Calculated properties

Crystal  Space group  Case  Theory  Remark  Result  expt.
B1 CaSe  -  -1% biaxial strain in the (001) plane  PET-MAD-S 1.6 (machine-learned potential)  -  Tr(κ_L)/3 at room temperature 15.76 W/m·K; phonon thermal conductivity perpendicular to the c-axis at room temperature 16.60 W/m·K; lattice contribution to the c-axis thermal conductivity at room temperature 14.09 W/m·K; directionally averaged lattice thermal conductivity at room temperature without isotope scattering 17.09 W/m·K  -
B3 BeTe  -  -  PET-OMAD-S+D3(BJ) (machine-learned potential)  -  Tr(κ_L)/3 at room temperature 99.99 W/m·K; directionally averaged lattice thermal conductivity at room temperature without isotope scattering 180.0 W/m·K  -
B3 AlP  -  -  PET-OMat-S+D3(BJ) (machine-learned potential)  -  Tr(κ_L)/3 at room temperature 95.29 W/m·K; directionally averaged lattice thermal conductivity at room temperature without isotope scattering 95.29 W/m·K  thermal conductivity = 0.9 W/(cm K), or 90 W/(m K) (zincblende)
half-Heusler TiCoSb  F-43m  +2.4% biaxial strain in the (001) plane  PET-OMAD-S (machine-learned potential)  -  Tr(κ_L)/3 at room temperature 15.80 W/m·K; phonon thermal conductivity perpendicular to the c-axis at room temperature 15.11 W/m·K; lattice contribution to the c-axis thermal conductivity at room temperature 17.18 W/m·K; directionally averaged lattice thermal conductivity at room temperature without isotope scattering 16.12 W/m·K  unstrained TiCoSb (F-43m): thermal conductivity = 24 W/(m K) (polycrystal, 300 K, measured total), thermal conductivity = 12 W/(m K) (300 K)
zinc-blende BAs  -  -  PBEsol  -  Tr(κ_L)/3 at room temperature 1174 W/m·K; directionally averaged lattice thermal conductivity at room temperature without isotope scattering 1342 W/m·K  thermal conductivity = 1160 W/(m K) (zincblende, single crystal, 298 K, natural boron, highest of many spots, time-domain thermoreflectance)
3R-LaCuO2  -  -  PBEsol  doubtful  Tr(κ_L)/3 at room temperature 14.48 W/m·K; lattice contribution to the c-axis thermal conductivity at room temperature 18.42 W/m·K; directionally averaged lattice thermal conductivity at room temperature without isotope scattering 14.54 W/m·K  -
KMgP  P4/nmm  -  PET-MAD-S 1.6 (machine-learned potential)  -  Tr(κ_L)/3 at room temperature 4.619 W/m·K; phonon thermal conductivity perpendicular to the c-axis at room temperature 5.792 W/m·K; lattice contribution to the c-axis thermal conductivity at room temperature 2.274 W/m·K; directionally averaged lattice thermal conductivity at room temperature without isotope scattering 4.697 W/m·K  -
half-Heusler HfNiSn  -  at 12 GPa  PET-OMAD-S (machine-learned potential)  -  Tr(κ_L)/3 at room temperature 22.20 W/m·K; directionally averaged lattice thermal conductivity at room temperature without isotope scattering 22.71 W/m·K  HfNiSn (half-Heusler, F-43m) at ambient pressure: thermal conductivity = 6.7 W/(m K) (298 K)
Zn4S3Se  P-43m  -  PET-OMat-S (machine-learned potential)  -  Tr(κ_L)/3 at room temperature 17.36 W/m·K; directionally averaged lattice thermal conductivity at room temperature without isotope scattering 18.51 W/m·K  -
wurtzite AlN  P63mc  at 10 GPa  PET-OMAD-S+D3(BJ) (machine-learned potential)  -  Tr(κ_L)/3 at room temperature 416.9 W/m·K; phonon thermal conductivity perpendicular to the c-axis at room temperature 425.2 W/m·K; lattice contribution to the c-axis thermal conductivity at room temperature 400.2 W/m·K; directionally averaged lattice thermal conductivity at room temperature without isotope scattering 417.6 W/m·K  AlN (P63mc) at ambient pressure: thermal conductivity = 180 W/(m K) (ceramic, sintered), thermal conductivity = 170 W/(m K) (packaging ceramic); AlN (wurtzite, P63mc) at ambient pressure: thermal conductivity = 2.5 W/(cm K) (single crystal, 300 K)
zinc-blende ZnSe  F-43m  +1.5% biaxial strain in the (001) plane  PET-MAD-S 1.6 (machine-learned potential)  -  Tr(κ_L)/3 at room temperature 19.66 W/m·K; phonon thermal conductivity perpendicular to the c-axis at room temperature 19.68 W/m·K; lattice contribution to the c-axis thermal conductivity at room temperature 19.63 W/m·K; directionally averaged lattice thermal conductivity at room temperature without isotope scattering 21.01 W/m·K  ZnSe (F-43m): thermal conductivity = 0.2 W/(cm K) (300 K, n-type, approximate); unstrained ZnSe (F-43m): thermal conductivity = 0.19 W/(cm K) (298 K), thermal conductivity = 18 W/(m K) (polycrystal, CVD)
antifluorite Li2Se  Fm-3m  at 4 GPa  PET-OMat-S+D3(BJ) (machine-learned potential)  -  Tr(κ_L)/3 at room temperature 25.59 W/m·K; directionally averaged lattice thermal conductivity at room temperature without isotope scattering 30.92 W/m·K  -
MgZn3S4  P-43m  -  PET-MAD-S 1.6 (machine-learned potential)  -  Tr(κ_L)/3 at room temperature 19.95 W/m·K; directionally averaged lattice thermal conductivity at room temperature without isotope scattering 21.03 W/m·K  -
zinc-blende GaP  F-43m  -  PBEsol  -  Tr(κ_L)/3 at room temperature 100.9 W/m·K; directionally averaged lattice thermal conductivity at room temperature without isotope scattering 112.9 W/m·K  thermal conductivity = 0.77 W/(cm K) (cubic, 300 K)
dolomite-type CaB2SnO6  -  -  PET-OMAD-S (machine-learned potential)  -  Tr(κ_L)/3 at room temperature 9.463 W/m·K; phonon thermal conductivity perpendicular to the c-axis at room temperature 10.76 W/m·K; lattice contribution to the c-axis thermal conductivity at room temperature 6.863 W/m·K; directionally averaged lattice thermal conductivity at room temperature without isotope scattering 9.694 W/m·K  -
KYSe2  R-3m  -  PET-OMat-S (machine-learned potential)  -  Tr(κ_L)/3 at room temperature 3.773 W/m·K; phonon thermal conductivity perpendicular to the c-axis at room temperature 4.714 W/m·K; lattice contribution to the c-axis thermal conductivity at room temperature 1.889 W/m·K; directionally averaged lattice thermal conductivity at room temperature without isotope scattering 3.853 W/m·K  -
Be8Se5S3  I-4m2  -  PET-MAD-S 1.6+D3(BJ) (machine-learned potential)  -  Tr(κ_L)/3 at room temperature 61.08 W/m·K; phonon thermal conductivity perpendicular to the c-axis at room temperature 61.68 W/m·K; lattice contribution to the c-axis thermal conductivity at room temperature 59.88 W/m·K; directionally averaged lattice thermal conductivity at room temperature without isotope scattering 79.60 W/m·K  -
TiSiC2  P3m1  -2% uniaxial strain along [0001]  PET-OMAD-S (machine-learned potential)  -  Tr(κ_L)/3 at room temperature 62.62 W/m·K; phonon thermal conductivity perpendicular to the c-axis at room temperature 75.35 W/m·K; lattice contribution to the c-axis thermal conductivity at room temperature 37.17 W/m·K; directionally averaged lattice thermal conductivity at room temperature without isotope scattering 65.81 W/m·K  -
zinc-blende ZnS  F-43m  -  PET-OMat-S (machine-learned potential)  -  Tr(κ_L)/3 at room temperature 33.24 W/m·K; directionally averaged lattice thermal conductivity at room temperature without isotope scattering 37.20 W/m·K  thermal conductivity = 26.6 W/(m K) (sphalerite, single crystal, 273 K)
zinc-blende CdSe  -  -  PET-OMAD-S (machine-learned potential)  -  Tr(κ_L)/3 at room temperature 9.213 W/m·K; directionally averaged lattice thermal conductivity at room temperature without isotope scattering 9.539 W/m·K  CdSe (P63mc): thermal conductivity = 9 W/(m K) (300 K, approximate)
KLiSe  P4/nmm  -  PET-OMat-S (machine-learned potential)  -  Tr(κ_L)/3 at room temperature 2.837 W/m·K; phonon thermal conductivity perpendicular to the c-axis at room temperature 3.379 W/m·K; lattice contribution to the c-axis thermal conductivity at room temperature 1.755 W/m·K; directionally averaged lattice thermal conductivity at room temperature without isotope scattering 2.947 W/m·K  -
ZnAl2O4 spinel  Fd-3m  +2.4% uniaxial strain along [001]  PET-OMat-S (machine-learned potential)  -  Tr(κ_L)/3 at room temperature 20.32 W/m·K; phonon thermal conductivity perpendicular to the c-axis at room temperature 20.72 W/m·K; lattice contribution to the c-axis thermal conductivity at room temperature 19.53 W/m·K; directionally averaged lattice thermal conductivity at room temperature without isotope scattering 20.84 W/m·K  unstrained ZnAl2O4 (Fd-3m): thermal conductivity = 27.3 W/(m K) (ceramic, 97.0% dense, xenon flash)
h-ScN  P63/mmc  -  PET-MAD-S 1.6 (machine-learned potential)  -  Tr(κ_L)/3 at room temperature 70.39 W/m·K; phonon thermal conductivity perpendicular to the c-axis at room temperature 46.04 W/m·K; lattice contribution to the c-axis thermal conductivity at room temperature 119.1 W/m·K; directionally averaged lattice thermal conductivity at room temperature without isotope scattering 70.41 W/m·K  ScN (cubic, Fm-3m): thermal conductivity = 27.9 W/(m K)
famatinite-type InGa3P4  I-42m  -  PET-OMat-S (machine-learned potential)  -  Tr(κ_L)/3 at room temperature 42.35 W/m·K; phonon thermal conductivity perpendicular to the c-axis at room temperature 43.94 W/m·K; lattice contribution to the c-axis thermal conductivity at room temperature 39.15 W/m·K; directionally averaged lattice thermal conductivity at room temperature without isotope scattering 43.96 W/m·K  -